Simulation summary

At the r²SCAN+rVV10 level, TiAsSe (C2/m) shows a cell volume per atom of 17.7 Å^3/atom. At the r²SCAN level, HfZr₃C₃N (R3m) shows a cell volume per atom of 12.7 Å^3/atom. At the r²SCAN+U+rVV10 level, RbBaCrF₅ (I4/mmm) shows a largest site-resolved magnetic moment of 2.84 μ_B, a magnetic polarization J of 0.00 T and an energy by which FM order is favored over the best competing order of -147.5 meV per magnetic atom. According to r²SCAN, CeSbSe (P4/nmm) has a crystallographic density Dx of 6.87 g/cc. According to r²SCAN+rVV10, KOsO3 (Pm-3m) has a net magnetic moment μ of 0.00 μB/atom. According to r²SCAN+rVV10, NiBi (Ibam) (remark: the magnetic order is undecided) has a largest site-resolved magnetic moment of 0.42 μ_B, a magnetic polarization J of 0.00 T, an abs(P(EF)) of 0.0 % and an energy by which FM order is favored over the best competing order of -3 meV per magnetic atom. At the PBE level, YAlMoO₆ (P2₁) shows a net magnetic moment μ of 0.00 μB/atom. According to r²SCAN, chalcopyrite CuFeS₂ has a cell volume per atom of 18.0 Å^3/atom. In the lab, it shows a volume of 18.22 Å³/atom (diffraction). According to r²SCAN, Cd(CN)2 (C2/m) has a cell volume per atom of 18.1 Å^3/atom. At the r²SCAN+rVV10 level, KGaSn₂Se₆ (P1) shows a net magnetic moment μ of 0.00 μB/atom. At the r²SCAN level, NaPb₂PdF₁₁ (Cm) shows a cell volume per atom of 15.5 Å^3/atom. According to PBE, Ni₄Ga₃Ge (R3) has an E_f of -0.37 eV/atom. At the r²SCAN level, RbBaBr₃ (Pnma) shows a crystallographic density Dx of 3.58 g/cc, a decomposition energy ΔEd (compound minus competing phases) of 48 meV atom⁻¹ and a crystal binding energy relative to isolated atoms of 3.64 eV/atom. At the HSE06 level, PON (Cc) shows a cell volume per atom of 12.8 Å^3/atom. At the r²SCAN level, beta-tin-type InSb (I-4m2) shows a cell volume per atom of 27.6 Å^3/atom. In experiments on InSb (F-43m), the volume is 33.85 Å³/atom (diffraction). According to mBJ, PbF₄ (P6₂) has a calculated minimum direct gap minus fundamental gap with the modified Becke–Johnson potential of 0.00 eV. According to r²SCAN, NaRh₂H₆ (Fm3̄m) has a net magnetic moment μ of 0.00 μB/atom. At the r²SCAN level, K₂LiTlCl₆ (Fm3̄m) shows a crystallographic density Dx of 3.13 g/cc, a decomposition energy ΔEd (compound minus competing phases) of 33 meV atom⁻¹ and a crystal binding energy relative to isolated atoms of 2.98 eV/atom. At the r²SCAN level, HfCuSn (P6₃/mmc) shows an E_f of -0.29 eV/atom. According to r²SCAN+rVV10, CaPt₂O₄ (P4₂/mmc) has a crystallographic density Dx of 9.07 g/cc, a decomposition energy ΔEd (compound minus competing phases) of 136 meV atom⁻¹, a crystal binding energy relative to isolated atoms of 5.05 eV/atom and a total DOS at the Fermi energy of 0.66 per eV per atom. At the r²SCAN+rVV10 level, Mn₅Fe₂S₈ (P4̄) shows a crystallographic density Dx of 3.43 g/cc, a decomposition energy ΔEd (compound minus competing phases) of 39 meV atom⁻¹ and a crystal binding energy relative to isolated atoms of 4.34 eV/atom. According to r²SCAN, BaVF4 (Cmc21) has an E_f of -3.62 eV/atom. According to PBEsol+DMFT at 600 K, paramagnetic, Li₂MnSe₂ (Pmma) (double counting: following, kelvin: 600) has a DMFT spectral gap in the paramagnetic state of 3.0 eV, a maximum persistent local moment μ_loc (one Cartesian component, paramagnetic DMFT) of 4.8 μ_B and a largest single-axis instantaneous local moment from dynamical mean-field theory of 4.78 μ_B. According to HSE06, TiNF (P4/nmm) has a calculated bandgap of 1.59 eV. According to PBE, CrO₂Cl₂ (Fmm2) has a net magnetic moment μ of 0.00 μB/atom. According to r²SCAN, Fe₂CuGe₂ (Pmma) has a calculated bandgap of 0.00 eV. Measurements on it find a band gap of 0 eV (a metal, no gap). At the r²SCAN level, LuHfTaO6 (P2/c) shows a calculated bandgap of 4.51 eV. At the HSE06 level, perovskite LaVO₃ (Pnma) shows a calculated bandgap of 2.65 eV. As measured, LaVO3 (Pnma) has an optical gap of 1.1 eV (at an unstated temperature). At the r²SCAN level, VRh2Zn (I4/mmm) shows a crystallographic density Dx of 10.01 g/cc, a crystal binding energy relative to isolated atoms of 4.74 eV/atom and a total DOS at the Fermi energy of 0.439 per eV per atom. According to r²SCAN+U fit to orders, Monte Carlo, MnPt₃O₆ (Cmmm) (transition: Néel) has a Néel temperature from energy mapping of 25 K. According to optB86b-vdW, 3R-TaSe2 (R3m) has an E_f of -0.82 eV/atom. At the r²SCAN level, RbMnH₃ (P6₃/mmc) shows an E_f of -0.17 eV/atom.